DFT results

compound & space group & method & volume [Å^3/atom] & experiment \\
\hline
orthorhombic Au$_{2}$Mg & Pnma & r²SCAN+rVV10 & 17.1 & - \\
orthorhombic Nb$_{6}$Si$_{5}$ & Ibam & r²SCAN & 15.7 & - \\
Ba6Rh2Au & P-31m & r²SCAN & 43.5 & - \\
trigonal GaVTiC & P$\bar{3}$m1 & r²SCAN & 12.7 & - \\
Ca3Ag6In5 & Immm & r²SCAN & 23.0 & - \\
Fe3Al2Si3 & P-1 & r²SCAN & 12.0 & volume 12.54 Å³/atom (293 K, diffraction) \\
hexagonal NiHf$_{6}$Te$_{2}$ & P$\bar{6}$2m & r²SCAN & 20.4 & - \\
monoclinic Ni$_{3}$Mo$_{2}$O$_{11}$Te & C2/m & r²SCAN & 12.0 & volume 12.08 Å³/atom (293 K, diffraction) \\
TaWB & P4/mbm & r²SCAN & 12.9 & - \\
mitrofanovite Pt$_{3}$Te$_{4}$ & - & r²SCAN+rVV10 & 23.7 & volume 23.21 Å³/atom (diffraction) \\
orthorhombic HgPrCsSe$_{3}$ & Cmcm & HSEsol & 32.3 & volume 31.99 Å³/atom (153 K, diffraction) \\
trigonal Y$_{2}$O$_{2}$CN$_{2}$ & P$\bar{3}$m1 & r²SCAN & 13.9 & - \\
tetragonal Cs$_{2}$SbBr$_{5}$ & I4mm & r²SCAN+rVV10 & 39.1 & - \\
monoclinic Ru$_{2}$GeP & P2$_{1}$/m & r²SCAN & 14.0 & - \\
Pt2Mo-type Ni$_{2}$Mo & - & r²SCAN & 12.0 & - \\
orthorhombic CrGeO$_{4}$ & Cmmm & r²SCAN+U & 9.5 & - \\
Ca2SnIrO6 & P21/c & r²SCAN & 11.9 & - \\
PbIn2Te2Se2 & Cccm & r²SCAN+rVV10 & 31.5 & - \\
9R-BaGeO$_{3}$ & R$\bar{3}$m & r²SCAN & 13.1 & - \\
In2TiO5 & Pnma & r²SCANh & 11.8 & - \\
Mg2Ge2AsP3 & C2 & r²SCAN+rVV10 & 22.5 & - \\
PdCu5Ga2 & Pbam & r²SCAN & 12.6 & - \\
monoclinic RbCO$_{2}$N$_{3}$ & Pm & HSE & 21.7 & - \\
HfVGe & I4/mmm & r²SCAN & 16.6 & - \\
cubic ordered In$_{0.875}$Al$_{0.125}$As & F$\bar{4}$3m & r²SCAN+rVV10 & 27.4 & - \\
Bi3 Cu1 Pr5 & P6$_3$/mcm, No. 193 & r²SCAN+rVV10 & 29.6 & - \\
NdGaO3 & P63cm & r²SCAN & 13.5 & NdGaO3 (Pnma): volume 11.44 Å³/atom (diffraction) \\
tetragonal In$_{2}$SiSe & I$\bar{4}$2d & r²SCANh & 28.7 & - \\
Lu2MoO6 & C2/c & r²SCAN & 12.2 & - \\
rhombohedral RuMgF$_{6}$ & R$\bar{3}$ & r²SCAN & 12.5 & - \\
monoclinic HgY$_{2}$O$_{4}$ & C2/m & r²SCAN & 14.8 & - \\
alpha-AlPO$_{4}$ & - & r²SCAN & 12.9 & volume 12.88 Å³/atom (298 K, diffraction) \\